DFT results

crystal & symmetry & case & experiment & functional & mean atomic volume [Å³ per atom] \\
\hline
ordered WS$_{1.75}$Se$_{0.25}$ & #156 & at 2 GPa & - & GFN1-xTB (tight binding) & 17 \\
ordered Cd$_{0.5}$Hg$_{0.5}$Te & #115 & - & - & DFT (PBEsol) & 35 \\
tungsten niobium silicide WNbSi$_4$ & #123 & - & - & DFT (PBEsol) & 14 \\
vanadium niobium nitride VNb$_3$N$_4$ & #166 & at 8 GPa & - & DFT (r2SCAN) & 10 \\
scandium gallium carbide Sc$_3$GaC & #221 & - & - & rev-vdW-DF2 & 18 \\
scandium gallium nitride Sc$_2$GaN$_3$ & #164 & +1% biaxial strain in the (0001) plane & - & DFT (PBEsol) & 11 \\
tantalum vanadium nitride TaVN$_2$ & #156 & - & - & DFT (PBE) & 12 \\
mercury lead selenide HgPbSe$_2$ & #156 & - & - & DFT (PBE) & 35 \\
NbNCl & Pmn21 & - & - & DFT (PBEsol) & 20 \\
intermetallic RhPt & #166 & +0.8% biaxial strain in the (0001) plane & - & PET-MAD-S 1.6 (machine-learned potential) & 15 \\
ordered YScAl$_{0.5}$In$_{0.5}$N$_3$ & #10 & - & - & MACE-MPA-0 (machine-learned potential) & 12 \\
HfMg$_4$O$_8$Si & #12 & - & - & SCAN & 11 \\
yttrium scandium indium nitride YSc$_2$InN$_4$ & #25 & -1% biaxial strain in the (001) plane & - & PET-OMAD-S (machine-learned potential) & 12 \\
indium aluminum phosphide InAl$_2$P$_3$ & #146 & - & - & PET-MAD-S 1.6 (machine-learned potential) & 22 \\
Cd$_5$S$_2$Se$_4$Sn & #156 & - & - & PET-OMat-S (machine-learned potential) & 30 \\
gold mercury silicide Au$_2$HgSi & #187 & at 0.5 GPa & - & DFT (LDA) & 19 \\
ordered Ge$_{0.5}$Sn$_{0.5}$Si$_2$N$_4$ & #1 & -2.4% uniaxial strain along [100] & - & GFN1-xTB (tight binding) & 11 \\
β1-NiZn & - & - & volume 12.19 Å³/atom (diffraction) & DFT (PBEsol) & 11 \\
intermetallic RuNiCu$_3$ & #107 & -0.8% biaxial strain in the (110) plane & - & DFT (r2SCAN) & 12 \\
intermetallic Ti$_2$Ta$_2$Ru$_5$Ni & #99 & -3.6% uniaxial strain along [100] & - & DFT (PBEsol) & 14 \\
zincite (zinc oxide) & - & - & volume 11.90 Å³/atom (293 K, diffraction) & DFT (PBE) & 12 \\
intermetallic Rh$_2$Ni$_3$Al$_{10}$ & #123 & - & - & DFT (PBE) & 16 \\
ordered Sr$_{0.5}$Ba$_{0.5}$PbS$_3$ & #121 & at 3 GPa & - & DFT (LDA) & 26 \\
WMoO6 & Imma & +1.5% biaxial strain in the (001) plane & - & PET-MAD-S 1.6 (machine-learned potential) & 14 \\